Calculations on PdAuAg6In4 (Cm) with DFT-LDA yield an atomic volume of 17.5 Å³ per atom. Calculations on YGa2AlN4 (Pm) with DFT (PBEsol) yield an atomic volume of 12.6 Å³ per atom. Measurements on LaPd2Ga3 (P6/mmm) find a volume of 18.29 Å³/atom (diffraction). Calculations on intermetallic LaPd2Ga3 (P6/mmm) with DFT (PBE) yield an atomic volume of 19.0 Å³ per atom. With DFT (PBE), we obtain for SiC7 (P-43m) an atomic volume of 6.9 Å³ per atom. Calculations on zirconium tin platinum sulfide (Zr2SnPtS8) (C2/m) with DFT (PBE) yield an atomic volume of 23.3 Å³ per atom. With MACE-MPA-0 (machine-learned potential), we obtain for scandium bismuth aluminum oxide (ScBi2AlO6) (R3) an atomic volume of 14.8 Å³ per atom. In experiments on unstrained BaAgAs (P63/mmc), the volume is 27.32 Å³/atom (diffraction). Calculations on barium silver arsenide (BaAgAs) (P6_3/mmc) (uniaxial [0001] strain of +0.75%) with DFT (PBE) yield an atomic volume of 28.6 Å³ per atom. Experiment gives GeS (Pnma) a volume of 20.48 Å³/atom (diffraction). With DFT (PBE), we obtain for GeS (F-43m) an atomic volume of 28.3 Å³ per atom. When unstrained Sr2InTaO6 (C2/m) is measured, the volume is 13.61 Å³/atom (diffraction). With PET-OMat-S+D3(BJ) (machine-learned potential), we obtain for strontium indium tantalum oxide (Sr2InTaO6) (C2/m) (+3% (100) biaxial strain) an atomic volume of 14.1 Å³ per atom. With PET-MAD-S 1.6 (machine-learned potential), we obtain for Sn4Ge2Se3Te3 (P2/m) (at 4 GPa) an atomic volume of 26.2 Å³ per atom. Calculations on strontium zirconium tin oxide (Sr2ZrSnO6) (I4/m) with DFT (r2SCAN) yield an atomic volume of 13.6 Å³ per atom. With DFT (PBEsol), we obtain for lutetium silver vanadium oxide (LuAgV4O12) (P-1) (+0.5% (001) biaxial strain) an atomic volume of 14.7 Å³ per atom. Calculations on manganese zinc oxide (MnZnO2) (I4_1/amd) with MACE-MPA-0 (machine-learned potential) yield an atomic volume of 11.0 Å³ per atom. With AM05, we obtain for cadmium zinc oxide (CdZn5O6) (Cm) (+0.8% (100) biaxial strain) an atomic volume of 12.6 Å³ per atom. With DFT (PBEsol), we obtain for magnesium nitride (MgN2) (I4/mmm) an atomic volume of 9.7 Å³ per atom. With PBEsol+D3, we obtain for lanthanum indium nitride (LaInN2) (P4/mmm) (at 6 GPa) an atomic volume of 14.9 Å³ per atom. Calculations on intermetallic Ga5AlBi6 (P3m1) with DFT (PBEsol) yield an atomic volume of 31.7 Å³ per atom. With DFT (PBE), we obtain for Nb4TiC2N3 (R-3m) an atomic volume of 10.8 Å³ per atom. With DFT (PBE), we obtain for Ga3Sc4BN8 (Pm) (at 3 GPa) an atomic volume of 12.1 Å³ per atom. With DFT (PBEsol), we obtain for MgSeO4 (Cmcm) an atomic volume of 12.2 Å³ per atom. Calculations on intermetallic W4Cr (R-3m) (-1% (11-20) biaxial strain) with DFT (PBEsol) yield an atomic volume of 14.8 Å³ per atom. With DFT (r2SCAN), we obtain for intermetallic WFe2Al (Fm-3m) (remark: not the ground state) an atomic volume of 12.3 Å³ per atom. In experiments on LiNbO2 (P63/mmc), the volume is 9.66 Å³/atom (diffraction). Calculations on lithium niobium oxide (LiNbO2) (P-3m1) with SevenNet-l3i5 (machine-learned potential) yield an atomic volume of 10.9 Å³ per atom. Calculations on HfNb5CN5 (P3m1) (at 8 GPa) with MACE-MPA-0 (machine-learned potential) yield an atomic volume of 10.9 Å³ per atom.